Computed values

AsN9 (R-3), using the SbN9 cell parameters
functional: LDA
electron band mass: 2.52 m₀

C8H12S4 (P-1), P = 0.5 GPa
functional: r2SCAN+rVV10
electron band mass: 2.32 m₀

C8H6N2S6 (P21/c), at 0.5 GPa
functional: LDA
electron band mass: 0.64 m₀

Ge2SnSiO8 (Pmmm)
functional: PBEsol
electron band mass: 0.24 m₀

Mg2Al2Se5 (P-3m1), strained +3% in shear between [1-100] and [0001]
functional: HSE06+D3
electron band mass: 0.20 m₀

beta-Zn2V2O7
functional: r2SCAN
remark: doubtful: the cells may differ in a second way, such as a distortion that only some of them made, so their differences needn't come from the stated change
electron band mass: 1.43 m₀

YInN2 (C2/m)
functional: r2SCAN
electron band mass: 0.19 m₀

Cs2CuRhF6 (Fm-3m)
functional: r2SCAN
electron band mass: 1.27 m₀

SrGeF (R-3m), strained +2.25% in shear between [1-100] and [11-20]
functional: r2SCAN
electron band mass: 0.09 m₀

α-TeO2, biaxial ε∥ = +3%, (001) plane
functional: WC
electron band mass: 0.83 m₀

C8H14O4 (P1), at 1.5 GPa
functional: SOGGA11
remark: doubtful
electron band mass: 7.87 m₀

BaLa2MgS5 (I4/mcm), uniaxial [110] strain of -2%
functional: r2SCAN
electron band mass: 0.53 m₀

α-Ga2O3 (R-3c)
functional: HSE06
electron band mass: 0.25 m₀
expt.: Ga2O3 (alpha (corundum, rhombohedral), R-3c): electron mass 0.297 m_e (film, in the basal plane, infrared ellipsometry)

LiIrSi2O6 (R3)
functional: HSE06
electron band mass: 0.63 m₀

LuI3 (P6_3/m), strained +1.8% in shear between [0001] and [11-20]
functional: r2SCAN+D3(BJ)
remark: doubtful: the differences between the cells may be largely numerical noise or rounding
electron band mass: 0.78 m₀

AgAlTiSe4 (I-4), using the AgAlSnSe4 cell parameters
functional: SCAN+rVV10
electron band mass: 1.02 m₀

YAuSnS3 (Cmcm)
functional: r2SCAN
remark: doubtful
electron band mass: 0.46 m₀

Cd2Al2S2Se3 (P-3m1)
functional: HSE06+D3(BJ)
remark: doubtful
electron band mass: 0.31 m₀

TlAuCdS2 (P2/c)
functional: PBEsol
electron band mass: 0.34 m₀

ordered Cs0.4Na0.6Br (C2/m), using the Rb2Na3Br5 cell parameters
functional: r2SCAN
electron band mass: 0.36 m₀

rocksaline MgWN2
functional: r2SCAN
electron band mass: 0.48 m₀

C6H2B2Cl2Se4 (P-1), P = 2 GPa
functional: r2SCAN+D3(BJ)
electron band mass: 1.06 m₀

2H-WTe2
functional: LDA
electron band mass: 0.37 m₀

Pb2AlNbO6 (Fm-3m), uniaxial [110] strain of +2.4%, laterally clamped
functional: GLLB-SC
remark: doubtful
electron band mass: 0.72 m₀

Ga4Al2P3As3 (Pm)
functional: PBEsol
remark: doubtful
electron band mass: 0.17 m₀

C4H5ClN2O4 (P21/c)
functional: HSE06+D3
electron band mass: 6.33 m₀

AgBi3O6 (P2/m)
functional: optB88-vdW+U
remark: doubtful
electron band mass: 3.29 m₀

Ag3AsS4 (Pmn2_1), biaxial ε∥ = +1%, (100) plane
functional: HSE06
electron band mass: 0.21 m₀

PbCd2SeTe2 (P3m1), P = 1 GPa
functional: r2SCAN+SOC
electron band mass: 1.28 m₀

C8H2I4O4 (C2/m), P = 4.5 GPa
functional: rVV10
electron band mass: 1.02 m₀

wolframite-type ScTaO4, uniaxial [010] strain of -1.2%
functional: r2SCAN
remark: doubtful
electron band mass: 2.34 m₀

PbZnTe2 (R3m), biaxial ε∥ = -2%, (0001) plane
functional: LDA
remark: doubtful
electron band mass: 0.27 m₀